According to PET-MAD-S 1.6 (machine-learned potential), wurtzite InP (space group P63mc, no. 186) (+1% [0001] uniaxial strain) has a cell volume per atom of 25.9 A^3/atom. When unstrained InP (F-43m) is measured, the volume is 25.41 Å³/atom (diffraction).

At the r2SCAN level, HfTiVN3 (space group P3m1, no. 156) shows a cell volume per atom of 10.0 A^3/atom.